{"compound": "rock-salt HfC", "space_group": "Fm-3m", "system": "+0.5% uniaxial strain along [110]", "method": "r²SCAN", "remark": "without LO-TO splitting", "highest-frequency Γ mode without LO–TO splitting [cm-1]": 424}
{"compound": "yttrium bismuth oxide (Y₂BiO₂)", "space_group": "I4/mmm", "method": "GGA-PBEsol", "remark": "without LO-TO splitting", "highest-frequency Γ mode without LO–TO splitting [cm-1]": 535}
{"compound": "intermetallic BaMgZnGa₂", "space_group": "I4̄m2", "method": "r²SCAN", "remark": "without LO-TO splitting", "highest-frequency Γ mode without LO–TO splitting [cm-1]": 229}
{"compound": "MoP (molybdenum monophosphide)", "space_group": "P6̄m2", "system": "-1% equibiaxial strain in (112̄0)", "method": "GGA-PBEsol", "remark": "without LO-TO splitting", "highest-frequency Γ mode without LO–TO splitting [cm-1]": 421, "expt.": "unstrained MoP (P-6m2): highest zone-centre phonon = 409 cm⁻¹ (single crystal, Raman at room temperature)"}
{"compound": "intermetallic VZrCrRu", "space_group": "P4mm", "system": "with the lattice vectors of TaZrCrRu", "method": "MACE-MPA-0 (machine-learned potential)", "remark": "without LO-TO splitting", "highest-frequency Γ mode without LO–TO splitting [cm-1]": 189}
{"compound": "CuF₃ (copper trifluoride)", "space_group": "C2/m", "system": "-2.4% equibiaxial strain in (001)", "method": "HSE06+D3(BJ)", "remark": "without LO-TO splitting", "highest-frequency Γ mode without LO–TO splitting [cm-1]": 542}
{"compound": "ordered In₀.₅Ga₀.₅Se", "space_group": "P3m1", "method": "rVV10", "remark": "without LO-TO splitting", "highest-frequency Γ mode without LO–TO splitting [cm-1]": 249}
{"compound": "GeCu2O4", "space_group": "Fddd", "method": "HSE", "remark": "without LO-TO splitting", "highest-frequency Γ mode without LO–TO splitting [cm-1]": 814}
{"compound": "IBr3", "space_group": "P-1", "system": "at 3 GPa", "method": "r2SCAN+D3(BJ)", "remark": "without LO-TO splitting", "highest-frequency Γ mode without LO–TO splitting [cm-1]": 233}
{"compound": "SnGe", "space_group": "Pmna", "system": "+2% uniaxial strain along [010]", "method": "GFN1-xTB (tight binding)", "remark": "without LO-TO splitting", "highest-frequency Γ mode without LO–TO splitting [cm-1]": 222}
{"compound": "Zn₂Hg₂Se₃Te", "space_group": "Cm", "system": "-2.4% equibiaxial strain in (001)", "method": "Stillinger-Weber (force field)", "remark": "without LO-TO splitting", "highest-frequency Γ mode without LO–TO splitting [cm-1]": 313}
{"compound": "intermetallic YTiIr₂", "space_group": "P4/mmm", "method": "LDA", "remark": "without LO-TO splitting", "highest-frequency Γ mode without LO–TO splitting [cm-1]": 318}